First-principles data

Compound, Space group, Case, Theory, Remark, Result, experiment
Ti3NbGe4, Pmmm, +4.5% shear strain between [100] and [001], DFT (PBEsol), -, DOS within ~0.2 eV of EF 0.582 states/eV per atom; strain energy 16.19 meV per atom; shear stress 7.305 GPa, -
CoY2P3, P6/mmm, -, DFT (PBE), -, volume per atom 17.7 A^3/atom, -
cubic LaFeO3, Pm-3m, at 5 GPa, DFT (r2SCAN), doubtful, magnetization M 0.78 Bohr magnetons per atom, "LaFeO3 (orthorhombic perovskite, Pnma) at ambient pressure: saturation moment per atom = 0.0088 μB (single crystal, in a saturating field, weak ferromagnetic moment of canted antiferromagnet, bulk)"
HgSiN2, P3m1, at 10 GPa, HSE06+D3(BJ), -, calculated VBM–CBM gap 0.00 eV, -
AlGa2P3, P63mc, -, DFT (PBEsol), -, harmonic mean of the directional hole effective masses 0.296 mₑ, -
HfAl2PbO6, P4/mmm, -, DFT (PBEsol), -, volume per atom 10.1 A^3/atom, -
MnO2, Fd-3m, -, DFT (r2SCAN), not the ground state, bulk modulus 116 GPa, "MnO2 (phase not stated): bulk modulus = 340 GPa (polycrystal, adiabatic, Birch-Murnaghan fit, initial density 4.31 g/cm3, shock-wave Hugoniot)"
PtCoFe2, R3m, -, PET-OMat-S (machine-learned potential), -, formation energy from the elements 0.02 eV atom⁻¹, -
Ni4WNb3Si4, Pm, -2.4% biaxial strain in the (001) plane, DFT (r2SCAN), -, DOS within ~0.4 eV of EF 0.539 states/eV per atom, -
ordered InGa0.5Al0.5O3, P-6m2, at 3 GPa, SevenNet-l3i5 (machine-learned potential), -, lowest zone-centre optic mode frequency (negative when imaginary) 86.56 cm-1, -
GaB3N2As2, Pmm2, at 2 GPa, GLLB-SC, -, calculated VBM–CBM gap 0.63 eV, -
1T-hafnium(IV) selenide, P-3m1, -, rev-vdW-DF2, -, volume per atom 24.8 A^3/atom, -
Cs2SBrF6, Fm-3m, -, DFT (PBEsol), -, formation energy from the elements -1.90 eV atom⁻¹, -
SnGe2O6, C2/c, +0.5% biaxial strain in the (001) plane, DFT (PBEsol), -, lowest zone-centre optic mode frequency (negative when imaginary) 57.29 cm-1, -
Pb2BiLiO6, P4/mmm, -, DFT-LDA, doubtful, DOS within ~0.2 eV of EF 0.093 states/eV per atom, -
ordered Hf0.5Zr0.5O2, Cmmm, -0.8% uniaxial strain along [001], DFT (PBEsol), -, static dielectric constant κ 29.5, "Hf0.5Zr0.5O2 (orthorhombic Pca2_1 (ferroelectric), Pca21): static permittivity = 32 (film, 10 nm, 300 K, capacitance-electric field measurement)"
Ag2KPS4, I-42m, on the lattice of KAg2SbS4, PET-OMAD-S (machine-learned potential), without LO-TO splitting, highest phonon wavenumber at q = 0 (without LO–TO splitting) 476 cm-1, -
ordered Ta0.5Nb0.5N, Amm2, -1% uniaxial strain along [100], DFT (r2SCAN), -, DOS within ~0.4 eV of EF 0.162 states/eV per atom; strain energy 2.196 meV per atom; applied uniaxial stress (σ > 0 for tension) -6.253 GPa, -
GaTaAs2Br2, Pm, at 1 GPa, hybrid DFT (HSE06), -, calculated lowest direct bandgap 1.131 eV, -
CoFe3, Pmm2, on the lattice of Ru3Co, DFT (PBE), -, magnetization M 2.40 Bohr magnetons per atom, "unstrained Fe0.75Co0.25 (alloy, Im-3m): saturation moment per atom = 2.45 μB (magnetization)"
RbMnGaF6, Imma, -, PBE+U, -, volume per atom 16.6 A^3/atom, -
MnCo, P4/mmm, -2% biaxial strain in the (110) plane, WC, -, magnetization M 0.39 Bohr magnetons per atom, -
Ti2N2O, Cmc21, +1.5% uniaxial strain along [100], DFT (PBEsol), -, a 10.17 Å; unit cell dimension b 5.932 Å; unit-cell parameter c 5.394 Å; density 2.854 g cm⁻³; average nearest-neighbour interatomic distance 1.846 Å; shortest O–neighbor distance in the first coordination shell 1.817 Å, -
ordered VS1.5Se0.5, -, nanosheet, DFT (r2SCAN), doubtful, VBM depth below vacuum 5.94 eV, -